Calculated properties

| Crystal | Symmetry | Case | Theory | Remark | Cell volume per atom [Å^3/atom] | expt. |
|---|---|---|---|---|---|---|
| Co5As | Cmmm | - | HSE06 hybrid DFT | doubtful: the cell isn't fully relaxed | 12.8 | - |
| Ge2O8ScTa | I-4m2, #119 | - | SCAN | - | 11.3 | - |
| BrO4Y3 | P4/mmm, #123 | - | DFT (PBEsol) | - | 16.8 | - |
| AlGa5Sb6 | P3m1, #156 | - | r2SCAN meta-GGA | - | 28.9 | - |
| BaCaMg2 | P4/mmm | - | MS0 | - | 36.2 | - |
| BeMg3S2Se2 | R3m, #160 | - | r2SCAN+D3(BJ) | - | 21.9 | - |
| Ag3Ru | P-6m2, #187 | - | DFT (PBEsol) | - | 15.7 | - |
| TaN | Cmcm | - | HSE12 | - | 10.6 | TaN (P6/mmm): volume 11.28 Å³/atom (diffraction) |
| ordered Sc0.75Al0.25N | C2/m, #12 | - | DFT (PBEsol) | - | 10.5 | - |
| AsAu2PSr4 | P2/m, #10 | - | MS1 | - | 32.8 | - |
| D022 Al3Ta | I4/mmm, #139 | -1% isotropic strain within the (001) plane | SCAN | - | 15.2 | unstrained Al3Ta (I4/mmm): volume 15.75 Å³/atom (293 K, diffraction) |
| K2Na2STe | P4mm, #99 | - | PBEsol+D3(BJ) | - | 27.8 | - |
| YZrZn2 | P4/mmm | - | N12 | - | 20.0 | - |
| AgBC4N4 | P-43m, #215 | +2.25% [111] uniaxial strain | DFT (PBEsol) | - | 18.5 | - |
| Al2GaInN4 | P-42m, #111 | - | N12 | - | 11.6 | - |
| BeGe2P4Pb | I-4, #82 | - | r2SCAN meta-GGA | - | 21.5 | - |
| Pt2RuSc3 | P4/mmm, #123 | - | DFT (PBEsol) | - | 16.7 | - |
| MgPd2Pt | P4/mmm, #123 | - | SOGGA11 | - | 15.5 | - |
| inverse perovskite InLa3O | - | - | DFT-LDA | - | 25.0 | - |
| InGaBAlP4 | Pm | -2.4% uniaxial strain along [001] | MACE-MPA-0 (machine-learned potential) | - | 19.6 | - |
| Ba4As2HBr | R-3m | +3% biaxial strain in the (0001) plane | HSE06 hybrid DFT | - | 36.1 | - |
| GaMg5Sn | P4/mmm, #123 | - | AM05 | - | 22.0 | - |
| Mg3ZrSc2Pd6 | Immm | - | r2SCAN meta-GGA | - | 17.0 | - |
| BGa3P3Sb | Amm2, #38 | - | HSE06 hybrid DFT | - | 19.8 | - |
| Al2Au2GaNiTi3 | Amm2, #38 | - | DFT (PBEsol) | - | 15.3 | - |
| MgO7Zn6 | Imm2, #44 | - | DFT (PBEsol) | - | 11.8 | - |
| NbNi4 | I4/m, #87 | - | r2SCAN-L | - | 12.0 | - |
| S5SeSn3 | R3, #146 | - | rVV10 | - | 24.2 | - |
| Ag2LaYSe4 | P2/m | - | r2SCAN meta-GGA | - | 25.2 | - |
| Ag2BaF8Ti | P2/m, #10 | under an applied pressure of 8 GPa | r2SCAN meta-GGA | - | 13.5 | - |
| B2NP | P-4m2, #115 | under an applied pressure of 2 GPa | vdW-DF3-opt2 | - | 8.6 | - |
| KVF2Cl2 | P4/mmm | - | PET-OMat-S (machine-learned potential) | - | 21.6 | - |